In2O3 (Pbcn), -3.6% uniaxial strain along [001] by GGA-PBEsol → lattice constant a 8.098 Å, lattice constant b 5.577 Å, lattice constant c 5.413 Å, density 7.543 g/cm³, mean distance to the nearest neighbour 2.129 Å, shortest distance from In to its first shell of neighbours 2.114 Å [expt.: In2O3 (Pbcn): a = 7.929, b = 5.482, c = 5.59 Å (powder, on the paper's own axes); unstrained In2O3 (phase not stated): density 7.179 g/cm³ (cubic)]
NiPtSTe (R3m) by rev-vdW-DF2 → lattice constant a 3.806 Å, lattice constant c 18.79 Å, density 8.739 g/cm³, mean distance to the nearest neighbour 2.393 Å
ordered NaTa0.5Nb0.5O3 (R3) by GGA-PBE → lattice constant a 5.382 Å, lattice constant c 15.92 Å, density 5.187 g/cm³, mean distance to the nearest neighbour 2.010 Å, shortest distance from Na to its first shell of neighbours 2.384 Å, longest distance from Na to its first shell of neighbours 2.527 Å
N5Nb8 (Cmmm) by GGA-PBE → lattice constant a 6.130 Å, lattice constant b 8.786 Å, lattice constant c 6.157 Å, density 8.146 g/cm³, mean distance to the nearest neighbour 2.176 Å
GeSc2Te4 (I-4m2) by GGA-PBE → lattice constant a 5.909 Å, lattice constant c 11.72 Å, density 5.462 g/cm³, mean distance to the nearest neighbour 2.911 Å
EuHfKO6W (F-43m), at 1.5 GPa by GGA-PBEsol → lattice constant a 8.001 Å, density 8.420 g/cm³, mean distance to the nearest neighbour 2.132 Å, shortest distance from Hf to its first shell of neighbours 2.057 Å, longest distance from Hf to its first shell of neighbours 2.057 Å, change in volume -0.769 %
Ba3CdF8 (Pm), +1.2% uniaxial strain along [100] by GGA-PBEsol → lattice constant a 6.692 Å, lattice constant b 3.970 Å, lattice constant c 7.496 Å, density 5.652 g/cm³, mean distance to the nearest neighbour 2.431 Å, shortest distance from Ba to its first shell of neighbours 2.488 Å
ClCs2F (R-3m), -1.2% biaxial strain in the (0001) plane by r²SCAN → lattice constant a 4.484 Å, lattice constant c 23.21 Å, density 3.948 g/cm³, mean distance to the nearest neighbour 3.150 Å, shortest distance from Cl to its first shell of neighbours 3.423 Å, longest distance from Cl to its first shell of neighbours 3.423 Å